DFT results

compound, symmetry, system, theory, remark, result, expt.
diamond-cubic Ge, -, -, GFN1-xTB (tight binding), -, mean atomic volume 24.4 A^3/atom, "volume 22.63 Å³/atom (298 K, diffraction)"
cubic TlBi, Pm-3m, -, GGA-PBEsol, -, cell length a 3.893 angstrom; density 11.64 g/cm3; average nearest-neighbor distance ⟨dNN⟩ 3.371 angstrom; min. NN distance for Bi 3.371 angstrom, a = 3.988 Å (CsCl type (B2))
alpha-NaOH, Cmcm, -1% [100] uniaxial strain, GGA-PBE, -, cell length a 3.402 angstrom; lattice parameter b 11.64 angstrom; lattice constant c 3.430 angstrom; density 1.956 g/cm3; average nearest-neighbor distance ⟨dNN⟩ 1.426 angstrom; minimum first-shell distance around Na 2.339 angstrom, "NaOH (alpha, orthorhombic, Cmcm): a = 3.404 Å (300 K, Cmcm setting, synchrotron powder X-ray diffraction, on the paper's own axes); unstrained NaOH (Cmcm): density 2.03 g/cm³"
CdZnSeTe, Pmm2, "-2.4% biaxial strain in the (100) plane, other dimensions held", SevenNet-l3i5+D3(BJ) (machine-learned potential), without LO-TO splitting, highest optical phonon frequency at Γ 209 cm^-1, -
cubic TbAs, Fm-3m, -2.25% isotropic strain within the (001) plane, SevenNet-0 (machine-learned potential), -, elastic strain energy 14.06 meV per atom; average of the two in-plane principal stresses (tension taken as positive) -4.276 GPa, -
tetragonal Hg5S4Te, I-4m2, +3% isotropic strain within the (100) plane, GGA-PBEsol, -, mean atomic volume 28.0 A^3/atom, -
trigonal In3GaN4, P3m1, -2% isotropic strain within the (0001) plane, GGA-PBE, -, (0001) out-of-plane strain 1.277 %, -
tetragonal TiV4Si3, I4/mcm, -2.4% isotropic strain within the (001) plane, MACE-MPA-0 (machine-learned potential), -, elastic strain energy 20.64 meV per atom; average of the two in-plane principal stresses (tension taken as positive) -10.78 GPa, -
RhZr, Pm-3m, -, GGA-PBE, -, heat of formation -0.77 eV per atom, -
monoclinic TiMoS4, Pm, -, GFN1-xTB (tight binding), -, lowest Γ-point phonon frequency excluding acoustic modes (imaginary reported as negative) 117.4 cm^-1, -
V3O4, Fd-3m, -2.4% biaxial strain in the (001) plane, MS2, -, net magnetic moment μ 1.00 μB/atom, -
rhombohedral Ru2NiCu, R3m, -, PET-OMat-S (machine-learned potential), -, heat of formation 0.15 eV per atom, -
SnO, Pmn21, -, WC, -, computed bandgap energy 1.38 eV, SnO (P4/nmm): band gap 0.7 eV
orthorhombic Ga3AlSb3As, Amm2, +1.2% isotropic strain within the (001) plane, GGA-PBE, -, elastic strain energy 1.790 meV per atom; average of the two in-plane principal stresses (tension taken as positive) 0.902 GPa, -
21R-SiC, R3m, -, GGA-PBE, -, hole eff. mass (directional harmonic avg.) 0.611 mₑ, "SiC (4H, P63mc): hole mass 1 m_e (300 K)"
trigonal HfSnS4, P-3m1, 1 GPa, PBE0, -, computed bandgap energy 2.30 eV, -
InGa4N5, I-4m2, -, revPBE+D3(BJ), -, hole eff. mass (directional harmonic avg.) 0.288 mₑ, -
Sb2O2ClBr, -, "2D form, +4.8% in-plane uniaxial strain perpendicular to the shortest lattice vector", GGA-PBEsol, -, "hole eff. mass (directional harmonic avg.) 0.943 mₑ; σ2D (uniaxial, tensile positive) 1.552 N/m", -
cubic Zr3Sn, Fm-3m, -, PW91, -, electronic density of states near the Fermi level (within about 0.2 eV) 1.522 states/eV per atom; average Fermi velocity 2.198 10⁵ m/s, -
hexagonal SnAl2, P6222, -, PET-OMat-S (machine-learned potential), -, lowest Γ-point phonon frequency excluding acoustic modes (imaginary reported as negative) 18.59 cm^-1, -
monoclinic BeHgZn2Te4, Pm, -, GGA-PBEsol, -, average electron effective mass 0.09 mₑ, -
Ge7Sn, P3m1, -, GFN1-xTB (tight binding), -, mean atomic volume 25.2 A^3/atom, -
LiNbS3, R3c, +1% biaxial strain in the (0001) plane, GGA-PBE, -, (0001) out-of-plane strain -0.755 %, -
tetragonal SrRuO3, I4/mcm, -, LDA, -, net magnetic moment μ 0.26 μB/atom, SrRuO3 (Pnma): saturation moment per atom 0.32 μB
Ti3Si3N8, P-6, -, PET-OMat-S (machine-learned potential), -, second-order elastic constant C44 48.83 GPa; νH 0.354; longitudinal sound velocity vl (polycrystalline) 8.878 km/s; aggregate shear-wave velocity VS 4.224 km/s; Debye temperature from elastic wave velocities 612.4 K, -
tetragonal Ba2AlTaO6, P4/mmm, -, r2SCAN+D3(BJ)-ATM, -, mean atomic volume 12.8 A^3/atom, -
cubic perovskite KZnF3, -, -1% [001] uniaxial strain, PET-OMat-S (machine-learned potential), -, mean atomic volume 14.0 A^3/atom, unstrained KZnF3 (Pm-3m): volume 13.29 Å³/atom (diffraction)
monoclinic GeSi3C3Sn, Cm, -, GGA-PBEsol, -, mean atomic volume 14.0 A^3/atom, -
trigonal Hf3V2Te10, P-3m1, -, PBE+D3(BJ), "doubtful: the average over energy may be far from the value at the Fermi level itself, and can even change the other way", electronic density of states near the Fermi level (within about 0.4 eV) 0.522 states/eV per atom, -
trigonal Co2NiGe6, P-3m1, -, LDA, -, cell length a 3.943 angstrom; lattice constant c 9.573 angstrom; density 7.891 g/cm3; average nearest-neighbor distance ⟨dNN⟩ 2.383 angstrom; minimum first-shell distance around Ni 2.418 angstrom; maximum first-shell Ni–neighbour separation r_max 2.449 angstrom, -
rock salt ZrC, -, -, GGA-PBEsol, -, electronic density of states near the Fermi level (within about 0.2 eV) 0.153 states/eV per atom; average Fermi velocity 5.575 10⁵ m/s, -
cubic Sr2PdWO6, Fm-3m, in the unit cell of Sr2NiWO6, r²SCAN, -, average nearest-neighbor distance ⟨dNN⟩ 2.085 angstrom; average nearest-neighbor distance at the 6-coordinate Pd site 2.061 angstrom, -